First-principles data

At the LDA (VWN) level, VCl (Fm3̄m, cubic) (remark: not the ground state) shows an average DOS within approximately ±0.2 eV of the Fermi level of 1.687 states/eV per atom, an average v_F of 2.505 10⁵ m/s, a spin polarisation of the electronic states near the Fermi level of 79.72 % and a max. atomic spin moment m_s of 2.718 μ_B.

According to GGA-PBEsol, Pd₂LiBi (Fm3̄m, cubic) (remark: without LO-TO splitting) has a highest optical phonon frequency at Γ of 306 cm-1.

At the GGA-PBE level, InFeO₃ (R32, rhombohedral) shows a unit-cell parameter a of 5.341 angstrom, a unit-cell parameter c of 14.27 angstrom, a volumetric mass density of 6.179 g/cm3, a nearest-neighbor distance averaged over all atoms of 2.049 angstrom, a minimum first-shell distance around Fe of 1.990 angstrom and a longest Fe bond length in the first coordination shell of 2.146 angstrom.

At the GGA-PBE level, natisite-type lithium titanium silicate (under biaxial strain of -0.75% in the (001) plane) shows a cell volume per atom of 10.5 Å³/atom.

According to MS2, Sc₂InGaS₆ (R3, rhombohedral) (remark: doubtful: it includes the strain energy of another functional's geometry) has a formation energy of -1.34 eV atom⁻¹.

According to GGA-PBEsol, α-iron (+2.4% [001] uniaxial strain) has a cell volume per atom of 10.9 Å³/atom. When unstrained Fe (Im-3m) is measured, the volume is 11.73 Å³/atom (diffraction).

At the HSE06+D3(BJ) level, Cu₂InAlSe₄ (I4̄, tetragonal) shows a calculated E_gap of 1.47 eV.

At the GGA-PBEsol level, a sheet of SrHfTe6 (+2% biaxial strain in its plane) (remark: doubtful) shows a work function φ of 5.21 eV.

At the GGA-PBEsol level, InFe₃O₆ (R3, rhombohedral) (under biaxial strain of +2% in the (0001) plane) shows a magnetization M of 0.50 μB per atom.

At the LDA level, GeSiN₂O (P2₁, monoclinic) (+2.4% biaxial strain in (001), no Poisson relaxation) shows an orientationally averaged effective hole mass (harmonic average) of 3.323 m_0, a strain energy of 12.38 meV per atom and an average in-plane stress (tensile positive) of 6.736 GPa.

At the vdW-DF-C09 level, Rh2P (Pnma) (remark: doubtful) shows an average DOS within approximately ±0.4 eV of the Fermi level of 0.636 states/eV per atom.

At the GGA-PBEsol level, ZrMnSn2 (Pmm2) (spins alternating (001) planes) shows a magnetization M of 0.00 μB per atom.

At the mBJ level, Hf2SnSiO8 (Cmm2) shows an orientationally averaged effective hole mass (harmonic average) of 2.463 m_0.

At the GGA-PBE level, In₃Sn (Cmmm, orthorhombic) (under biaxial strain of -1.5% in the (010) plane) (remark: doubtful) shows a strain energy of 3.188 meV per atom.

At the PBE+D3(BJ) level, ZrSnO₄ (P3̄m1, trigonal) (under biaxial strain of -0.75% in the (0001) plane) shows a strain energy of 2.108 meV per atom and an average in-plane stress (tensile positive) of -3.025 GPa.

At the SevenNet-l3i5 (machine-learned potential) level, Cu₂GeO₄ (I4̄2m, tetragonal) (remark: doubtful: it relaxed to a cell whose proportions differ from the given one's by over 8%) shows a bulk modulus B of 83 GPa.

At the GGA-PBE level, Cd₂ZnS₂Se (Imm2, orthorhombic) (remark: doubtful) shows a static dielectric constant ε_0 of 10.7.

At the GGA-PBE level, wurtzite gallium antimonide shows a softest optical mode frequency at q = 0 (negative if unstable) of 39.06 cm-1.

At the GGA-PBEsol level, AlBN₂ (P3m1, trigonal) (under biaxial strain of +3% in the (0001) plane) shows a unit-cell parameter a of 2.937 angstrom, a unit-cell parameter c of 4.613 angstrom, a volumetric mass density of 3.171 g/cm3, a nearest-neighbor distance averaged over all atoms of 1.658 angstrom, a minimum first-shell distance around B of 1.514 angstrom and a longest B bond length in the first coordination shell of 1.514 angstrom.

At the LDA level, Ga₃Al₃N₂P₄ (Cm, monoclinic) (under biaxial strain of -1.6% in the (010) plane) shows a longest P bond length in the first coordination shell of 2.400 angstrom and a strain perpendicular to the (010) plane of 1.305 %.

At the GGA-PBE level, a free-standing 2D crystal of CuCl₂ (copper(II) chloride) (under an in-plane biaxial strain of +0.5%) (remark: doubtful) shows a magnetization M of 0.33 μB per atom.

At the GGA-PBEsol level, AgNaO (P4/nmm, tetragonal) shows a softest optical mode frequency at q = 0 (negative if unstable) of -168.7 cm-1.

According to LDA, TiNbRh₄ (F4̄3m, cubic) (remark: doubtful: it includes the strain energy of another functional's geometry) has a formation energy of -0.25 eV atom⁻¹.

At the GGA-PBE level, TaMoRu₃Co₃ (Pm, monoclinic) shows a unit-cell parameter a of 5.338 angstrom, a length of lattice vector b of 4.269 angstrom, a unit-cell parameter c of 5.339 angstrom, a volumetric mass density of 11.90 g/cm3, a nearest-neighbor distance averaged over all atoms of 2.588 angstrom and a β angle of the conventional unit cell of 119.7 °.